crystal  space group  case  method  remark  result  measured
BiSbS3  R3m  two-dimensional crystal, 3 layers  HSE06@PBE  doubtful  ionization energy 6.12 eV  -
In3AsSb2  Imm2  (010) surface plane, 6.9 Å film  DFT-PBE  -  surface energy 0.39 J/m²  -
titanium mercury lead carbide (Ti4HgPbC2)  P-6m2  -  PET-OMAD-S (machine-learned potential)  -  formation energy -0.68 eV per atom  -
intermetallic CoNiCu  I4mm  -  EAM (force field)  -  elastic constant C44 104.3 GPa; Poisson's ratio (Hill average) 0.304; longitudinal speed of sound in a polycrystal 5.316 km/s; transverse speed of sound in a polycrystal 2.820 km/s; elastic Debye temperature 418.6 K  -
tungstenite (tungsten disulphide)  P63/mmc  N on the S site, under +2% of biaxial strain in the (0001) plane, 1 in 16  PBE+D3(BJ)  -  lattice constant a 3.217 Å; lattice constant c 11.98 Å; mean distance from the doped site to its 3 nearest neighbours 2.027 Å; change in volume per atom -0.632 %  -
ordered W0.5Mo0.5O3  Pm  two-dimensional crystal, 1 layer  DFT-PBE  doubtful  electron affinity 7.04 eV  -
Pd2InSb  -  (100) film, about 8 Å thick (on the ordered crystal's own axes)  DFT-PBE  -  work function 4.41 eV  -
B2 NiMn  -  -  rev-vdW-DF2  -  density of states within about 0.2 eV of the Fermi level 0.781 states/eV per atom; mean Fermi velocity 3.520 10⁵ m/s; spin polarisation near the Fermi level -62.31 %; largest spin moment on one atom 3.468 μB  -
cadmium mercury zinc sulfide (CdHgZnS3)  Cm  -  PBE+D3  -  electron effective mass 0.10 electron masses  -
HfSeTe  P3m1  sheet, 3 layers  optB88-vdW  doubtful  work function 4.96 eV  -
ordered Sn0.5Ge0.5  F-43m  (110) surface plane, 6.5 Å film, hydrogen-capped  DFT (LDA)  -  surface energy relative to the bulk and H2 molecules 0.260 J/m²  -
In3P2Sb  Imm2  (100) surface, 8.7 Å film  DFT-PBE  -  surface energy 0.44 J/m²  -
epsilon-Ti2N  P42/mnm  neutral N interstitial, 24-atom cell  DFT-r2SCAN  -  density of states within about 0.4 eV of the Fermi level 0.435 states/eV per atom  -
HfSnSe3Te  P3m1  -  PBE+D3(BJ)  -  lattice constant a 3.816 Å; lattice constant c 12.42 Å  -
ordered Fe6PtSi0.5Ge0.5  I4/mmm  -  DFT-r2SCAN  -  density of states within about 0.4 eV of the Fermi level 0.691 states/eV per atom; spin polarisation near the Fermi level -53.67 %; largest spin moment on one atom 2.963 μB  -
gallium aluminum sulfide (GaAlS3)  C2/m  (001) surface plane, 20.6 Å film  HSE06@PBE  -  electron affinity 4.89 eV  -
CuSe2  Pa-3  S substituting for Se, 6.25% S  DFT-PBE  -  density of states within about 0.4 eV of the Fermi level 0.563 states/eV per atom  -
ordered Hf0.8Zr0.2Se2  C2/m  two-dimensional crystal, 2 layers  PBE+D3(BJ)  -  theoretical smallest direct gap 0.387 eV  -
Al2NP  R3m  (11-20) surface plane, 6.9 Å film  PBEsol+D3(BJ)  doubtful: it includes the strain energy of another functional's geometry  surface energy 0.92 J/m²  -
ScInSi2O7  C2  neutral O vacancy defect (site 3 of 4), 33-atom cell, from the pure elements  DFT-PBE  -  formation energy 5.14 eV  -
gallium aluminum oxide (GaAlO3)  Cm  P on the O site (next to 1 Al and 2 Ga), 5.56% P  HSE06@PBE  doubtful  theoretical widest gap near the Fermi level 1.869 eV  GaAlO3 (alloy, R-3c): band gap 6.45 eV (film, XPS energy-loss onset)
ordered W0.5Mo0.5N  Pmc21  neutral Mo vacancy defect, 32-atom cell  DFT-r2SCAN  -  density of states within about 0.4 eV of the Fermi level 0.358 states/eV per atom  -
Cu3Al  Pmmn  (100) surface, 8.5 Å film  DFT-PBE  -  density of states within about 0.2 eV of the Fermi level 0.398 states/eV per atom  -
L10 NiFe  P4/mmm  (101) surface, 6.2 Å film  DFT (LDA)  -  density of states within about 0.2 eV of the Fermi level 0.955 states/eV per atom; spin polarisation near the Fermi level -65.37 %; largest spin moment on one atom 2.746 μB  -